Computed values

TaYBr2Cl6 [P1, triclinic] / r2SCAN+rVV10 (remark: doubtful: it includes the strain energy of another functional's geometry) / alloy formation enthalpy from the P2 parent compounds YTaCl8 and YTaBr8 0.978 meV atom⁻¹
Al4P2AsSb [R3m], (11-20) surface, 4.1 Å film / HSE06 / ionization energy 6.1 eV
alpha-molybdenum ditelluride, nanosheet, 2 layers / r²SCAN / conduction band minimum below the vacuum level 3.9 eV [experiment: MoTe2 (P63/mmc): electron affinity = 4.14 eV (film, 5.6 nm, UPS valence edge combined with the Tauc gap)]
Ga4TeSe3 [P3m1, trigonal], neutral gallium-on-selenium antisite (site 2 of 3), 32-atom cell, from the pure elements / PBE+D3(BJ) / energy of formation 2.7 eV
Pt3SiGe [Cmcm] / PET-OMat-S (machine-learned potential) / average volume per atom 16 Å³/atom
GeSb2Se2Te2 [R3m, rhombohedral] / rev-vdW-DF2 / unit-cell edge length a 4.160 Å / c-axis length 39.95 Å / ρ 6.068 g/cm^3 / average nearest-neighbor distance ⟨dNN⟩ 2.878 Å / average interlayer spacing 13.32 Å
GeSi5 [I-4m2, tetragonal], neutral germanium vacancy, 30-atom cell, Si-rich / PBEsol / energy of formation 3.3 eV
BaTa2O6 [Pbam], (100) surface, 6.1 Å film / PBEsol / average nearest-neighbor distance ⟨dNN⟩ 1.988 Å / z_max − z_min of the slab's atomic positions 5.326 Å / shortest interatomic distance 1.830 Å